First-principles data

Experimentally, HoCuAs2 (P4/nmm) has a volume of 18.34 Å³/atom (diffraction).
Task: estimate the DFT-PBEsol result for HoCuAs2 (space group P4/nmm).
Answer: average volume per atom 17.9 Å³ per atom

Q: What does BLYP give for a (0001) film of TaRu3 (about 9 Å thick, with Rh for the outermost Ru)?
A: The average DOS within approximately ±0.2 eV of the Fermi level is 1.012 states/eV per atom.

Task: estimate the PET-OMAD-S (machine-learned potential) result for RhIn₂ (space group Fm3̄m).
Answer: average volume per atom 20.8 Å³ per atom

Q: What does DFT-HSE06 give for a neutral Si vacancy in Ba2PtSi (space group R3m) (28-atom cell)?
A: The average DOS within approximately ±0.4 eV of the Fermi level is 0.637 states/eV per atom.